Computed values

Calculations on lutetium tantalate (space group Imm2, orthorhombic) with HSE06@PBE yield a calculated bandgap of 4.75 eV.
Calculations on antimony triselenide (space group C2/m, monoclinic) with PBE0 (remark: doubtful: the step to a band edge, which was taken from another method's bands, may not hold here) yield a calculated bandgap of 1.12 eV. Experimentally, Sb2Se3 (Pnma) has a band gap of 1.15 eV.
With HSEsol, we obtain for a sheet of Pt4Se3S3Te2 a calculated bandgap of 0.57 eV.
Calculations on 2H-WTe2 (space group P63/mmc) (+0.75% biaxial strain in the (0001) plane) with PBE0@PBE yield a calculated bandgap of 1.79 eV. As measured, WTe2 (1T' monolayer, Pmn21) has a band gap of 0.06 eV (monolayer, film, ARPES).
With PBE0@PBE, we obtain for Ta2BaLi2O7 (space group I4/mmm, tetragonal) (+0.75% axial strain in the [110] direction) a calculated bandgap of 4.68 eV.
Calculations on ZnMgO2 (space group Cm, monoclinic) (at a pressure of 12 GPa) with PBE0 yield a calculated bandgap of 4.65 eV. Experimentally, Mg0.5Zn0.5O (alloy) has a band gap of 4.5 eV (film, metastable solid solution).
With r²SCAN, we obtain for Zn5MgO6 (space group P3m1, trigonal) (+2% axial strain in the [1-100] direction) a calculated bandgap of 1.45 eV.
Calculations on an atomically thin sheet of Sc2SnSe2Te2 with LDA (remark: doubtful: the gap is so narrow that the bands may be crossed or inverted) yield a calculated bandgap of 0.02 eV.
With r²SCAN, we obtain for InGa3AlSb5 (space group Imm2) (-1.2% biaxial strain in the (001) plane) a calculated bandgap of 0.25 eV.
Calculations on TiAlLuO5 (space group Amm2, orthorhombic) (at a pressure of 6 GPa) with r²SCAN yield a calculated bandgap of 2.86 eV.
Calculations on Ge5Si (space group P-3m1, trigonal) ((0001)-plane biaxial strain: -3%, cell clamped out of plane) with LDA yield a calculated bandgap of 0.00 eV.
With GGA-PBE, we obtain for β-silicon nitride a calculated bandgap of 4.28 eV. In experiments on Si3N4 (amorphous), the band gap is 5.0 eV (approximate value).